DFT results

crystal; symmetry; system; measured; functional; remark; result
tetragonal Co1 Fe1 Si2 Y1; P4/nmm, No. 129; -; -; r²SCAN; the magnetic order is undecided; net magnetization 0.00 Bohr magnetons per atom
tetragonal Cl6 Mn1 Ni1 Rb2; P4/mmm, No. 123; -; -; r2SCAN+U+rVV10; -; FM stabilisation energy against the most favourable competing order -91.1 meV per magnetic atom
rhombohedral As1 B1 Zr2; R-3m, No. 166; -; -; r²SCAN; -; V/N 17.4 Å^3/atom
NaBaScP2; I-4m2; -; -; HSEsol; -; calculated energy gap 1.17 eV
hexagonal Ga1 Mn1 O6 Sc2; P-6m2, No. 187; -; -; r²SCAN; -; V/N 11.0 Å^3/atom
Ba2LaSbO6; Fm-3m; -; -; HSE; -; calculated energy gap 5.83 eV
CdCN2; R-3m; -; -; TASK; -; calculated direct–fundamental bandgap difference (TASK) 0.59 eV
orthorhombic Cs3 Ta2 Te6; Cmmm, No. 65; -; -; GGA-PBE; -; V/N 44.7 Å^3/atom
Sr5MnO7; P4/mmm; -; -; r²SCAN; -; V/N 14.9 Å^3/atom
tetragonal I2 La1; I4/mmm, No. 139; -; volume = 35.81 Å³/atom (diffraction); r2SCAN+rVV10; -; V/N 36.1 Å^3/atom
hexagonal Fe1 Te2 Zr6; P-62m, No. 189; -; -; r²SCAN; -; heat of formation -0.55 eV per atom
cubic F6 Rb2 Sc1 Tl1; Fm-3m, No. 225; -; -; r2SCAN0; -; "calculated direct band gap 7.12 eV; density ρ 4.51 g/cm³; ΔE vs. competing phases 44 meV/atom"
Ruddlesden–Popper antiperovskite Li7O2Br3; -; ion: Li, by: vacancy; -; the learned potential PET-MAD (on structures that it relaxed and DFT didn't); -; "vacancy-mediated Li migration barrier (MLIP) 0.31 eV; activation energy for lithium migration in all three dimensions by the vacancy mechanism, from a machine-learned interatomic potential 0.94 eV"
monoclinic Ba2 La1 O6 Ta1; C2/m, No. 12; -; -; GGA-PBE; -; V/N 16.4 Å^3/atom
Hg2Sb2O7 pyrochlore; -; -; -; HSE; -; calculated direct band gap 1.74 eV
orthorhombic F4 Hg1 Rb2; Amm2, No. 38; -; -; HSE; -; heat of formation -2.22 eV per atom